First-principles data

At the r2SCAN+rVV10 level, CaIn2Te4 (I422) shows a density of 5.49 g/cm³, an energy above competing phases of 60 meV/atom and a cohesive energy of 3.29 eV/atom. At the r2SCAN level, Sc2Ti2O7 (C2/m) (window: 120 400) shows a strongest Raman line between 120 and 400 cm⁻¹ of 225 cm⁻¹, a scattering efficiency of the strongest Raman line between 120 and 400 cm⁻¹ of 333.8 10⁻⁹ per cm and steradian, a scattering efficiency of all the Raman lines between 120 and 400 cm⁻¹, longitudinal ones aside of 1010.8 10⁻⁹ per cm and steradian, a share of the strongest Raman line between 120 and 400 cm⁻¹ in the spectrum's area of 7 % and a highest vibration at Γ, without the longitudinal shift of 784 cm⁻¹. At the r2SCAN level, Na2NiSe2 (Cmc2_1) (gap: own, wavelength: 589, thickness: 500) shows a birefringence at 589 nm of 1.992. Measurements on NaNbO3 (Pbcm) find a band gap of 3.28 eV (approximate). At the HSE06 level, NaNbO3 (R3c) shows a theoretical band gap of 4.29 eV. According to r2SCAN+rVV10 with independent particles and HSE06's gap, F4In2OTi (Pnma) has an electronic permittivity by independent particles of 4.72, a spread of the onset of absorption between polarisations of 0.37 eV, a limiting solar efficiency of a film 500 nm thick of 9.6 % and an absorption coefficient at 589 nm of 0.00 per μm. According to r2SCAN, HfSb (P6_3/mmc) has a volume of 24.8 Å³/atom. According to LDA against the same mixture relaxed again, Cu2Li3O6Sb (C2/c) (compare: mixture) has an energy in LDA above the mixture of its competing phases of 46 meV per atom. At the r2SCAN level, Na2Pd3In (R-3m) shows a theoretical band gap of 0.00 eV. As measured, InSe (3-layer polytype, R3m) has a hole mass of 0.73 m_e (in the basal plane, photoluminescence of acceptor levels). According to r2SCAN+rVV10, averaged at 300 K, monoclinic InSe (C2/m) has a mean hole mass of 0.34 mₑ. According to r2SCAN+D4, C2N2O5Ti2 (P-1) has a volume of 13.1 Å³/atom. At the HSE06 level, Tb4N2Se3 (C2/m) (remark: 4f levels left out) shows a theoretical band gap of 2.12 eV. At the r2SCAN+rVV10 level, NbSe2Te6W3 (Pmm2) shows a density of 8.75 g/cm³, an energy above competing phases of 44 meV/atom, a cohesive energy of 4.67 eV/atom and a states at Fermi level of 0.30 per eV per atom. At the PBEsol, harmonic level, NeIr4P12 (Im-3) (element: Ne) shows a root-mean-square displacement of Ne along one axis at 298 K by PBEsol of 0.121 Å. When H2Mg (P42/mnm) is measured, the refractive index is 1.95 (at 589 nm, middle principal value). According to r2SCAN, of the electrons alone, at long wavelengths, alpha-PbO2-type H2Mg has a refractive index of 1.927 and a birefringence of 0.020. At the r2SCAN+rVV10 level, CuGe2O7P (R3) shows a density of 4.18 g/cm³, an energy above competing phases of 163 meV/atom and a cohesive energy of 4.96 eV/atom. According to optB86b-vdW, BrClGe (Pm) has a density of 3.74 g/cm³.